Simulation summary

## trigonal Ti$_{15}$VSi$_8$ (space group P-3m1), O in an interstitial position
DFT (r2SCAN) results
binding energy (BE) of one additional O atom: 2.95 eV
V(host + one O atom) − V(host): 9.4 Å3
change in total magnetic moment of the cell on adding one O atom: 0.24 Bohr magnetons

## triclinic Sr$_7$Bi$_2$Sn$_{23}$O$_{32}$ (space group P1), (2-10) facet
DFT (r2SCAN) results
surface energy: 0.44 J/m^2

## orthorhombic ordered Mg$_{0.75}$Cd$_{0.25}$O (space group Cmmm), (021) facet
the study of adsorption in HSE06 (starting from r²SCAN's structures) results
E$_{ads}$(H) from HSE06: 0.68 eV

## tetragonal (NH$_4$)$_8$MnO$_4$(IO$_4$)$_7$ (space group P-4)
HSE06+D3 results
calculated bandgap energy: 3.93 eV

## monoclinic Mg$_2$Be$_6$Te$_3$Se$_5$ (space group Pm), carriers: holes
HSE06 with spin-orbit coupling where it matters, averaged at 300 K, over all directions results
HSE06 mean hole effective mass m$_h$*: 0.55 m₀

## Ti3TaN4 (space group Pm-3m), (100) surface, slab: large
the study of adsorption in BEEF-vdW (on RPBE's structures) results
BEEF-vdW ensemble uncertainty in the H adsorption energy: 0.20 eV

## monoclinic ZnFe$_2$(SeO$_3$)$_4$ (space group Pc)
r²SCAN+U results
mean atomic volume: 14.1 A^3/atom

## Li6O2Te (space group Fm-3m)
hybrid DFT (HSE06) results
calculated bandgap energy: 2.51 eV

## orthorhombic Rb$_2$PtP$_2$ (space group Cmcm), elements: metals
r²SCAN+rVV10 results
remark: another defect is cheaper
formation energy of the most stable exchange antisite pair: 2.44 eV

## orthorhombic PbGaF$_7$ (space group Imma)
r²SCAN+rVV10 results
energy separation to the next conduction band at the CBM: 1.20 eV
smallest energy separation to the next band among states near the valence band maximum: 0.00 eV
m$_h$* along the lightest direction: 14.81 m₀
hole effective mass in the heaviest direction: 24.3 m₀
energy separation between the VBM and the opposite-spin valence band edge: 0.00 eV
energy separation between the highest and second-highest valence bands at the VBM k-point: 0.10 eV

## Hf12TlPbGe4C6 (space group P-6)
r²SCAN, harmonic results
lowest zone-center optical phonon frequency from r2SCAN (imaginary modes shown as negative): 53 cm-1
highest Γ-point phonon frequency without LO-TO splitting (r2SCAN): 620 cm-1
minimum r2SCAN phonon frequency at cell-doubling zone-boundary points (negative if imaginary): 31 cm-1
largest-magnitude imaginary frequency in the r2SCAN phonon spectrum (shown as negative, 0 if none): 0 cm-1
maximum phonon frequency (r2SCAN): 620 cm-1
centre of gravity of the r²SCAN vibrational density of states: 245 cm-1

## triclinic Cs$_{11}$Sb$_3$O$_{13}$ (space group P1)
hybrid DFT (HSE06) results
calculated direct band gap: 2.09 eV

## GeAs2Te4 (space group R-3m)
the RPA on parting layers (on PBEsol's orbitals, with r²SCAN+D4's spacing and relaxation) results
exfoliation energy per unit area at the RPA level: 17.6 meV Å⁻²

## monoclinic Sr$_2$Si$_5$N$_8$ (space group Cc)
PBEsol ΔSCF, scaled to measurement results
estimated lowest 4f→5d absorption energy of Ce³⁺: 3.07 eV

## KCoO (space group I4/mmm)
DFT (r2SCAN) results
mean atomic volume: 19.7 A^3/atom

## cubic Ba$_2$HfTaO$_6$ (space group Fm-3m), neutral vacancy on the O sublattice
DFT (r2SCAN) results
change in total cell magnetization due to one vacancy: 0.00 Bohr magnetons

## K5Ti3ON5 (space group Ima2)
DFT (r2SCAN) results
B$_0$: 45 GPa

## cubic Cu(N$_2$)(PF$_6$) (space group P2$_1$3)
r²SCAN+rVV10 results
net spin moment: 0.00 Bohr magnetons per atom

## AgGaAl2C (space group R-3m), (01-15) surface
DFT (r2SCAN) results
surface energy: 1.01 J/m^2

## trigonal Hg$_2$Zr$_8$N$_7$ (space group P-3m1)
DFT (r2SCAN) results
calculated bandgap energy: 0.00 eV

## monoclinic Ag$_6$Re$_2$O$_8$TeSe (space group P2$_1$)
DFT (r2SCAN) results
mean atomic volume: 20.1 A^3/atom

## Na2ZnTiO4 (space group Pc)
hybrid DFT (HSE06) results
calculated direct band gap: 5.40 eV

## CsSbSe2 (space group P21/c)
DFT (r2SCAN) results
formation energy from the elements: -0.82 eV atom⁻¹

## CaPoO3 (space group R3c)
DFT (r2SCAN) results
mass density: 6.37 g/cm3
energy relative to the most stable decomposition products: 21 meV/atom
atomisation energy per atom: 4.54 eV atom⁻¹